Simulation summary

compound	symmetry	system	theory	remark	result	experiment
Ge2Sc2Se5	P-3m1, no. 164	-	PBE+rVV10L	doubtful: it includes the strain energy of another functional's geometry	formation energy -1.01 eV/atom	-
Ni2Co4Ru	Cm, no. 8	under biaxial strain of +0.8% in the (010) plane	LDA	-	calculated band gap 0.00 eV	-
TaNbWC3	P3m1	-1% biaxial strain in the (0001) plane	r2SCAN	-	volume 10.8 Å³/atom	-
α-BeCl2	-	uniaxial strain ∥ [001]: +4.5%, transverse dimensions constant	PBE0@PBE	-	calculated smallest direct gap 8.700 eV	-
hexagonal-diamond Ge	-	uniaxial strain ε = +1.6% along [11-20]	Tersoff (force field)	without LO-TO splitting	highest zone-center phonon frequency 329 cm-1	unstrained Ge (4-layer polytype, P63/mmc): highest zone-centre phonon = 299 cm⁻¹ (powder, Raman)
Si3Ge2Sn	Imm2, no. 44	uniaxial strain ε = -0.8% along [100]	PBEsol	-	volume 23.1 Å³/atom	-
Pb6S5Se	P-3m1, no. 164	under biaxial strain of +3% in the (0001) plane	CHGNet 0.3.0 (machine-learned potential)	-	energy relative to the unstrained cell 4.184 meV/atom; mean in-plane stress, positive in tension 0.795 GPa	-
WSe2	-	sheet, +1% biaxial strain in its plane	HSE03	-	calculated smallest direct gap 1.701 eV	-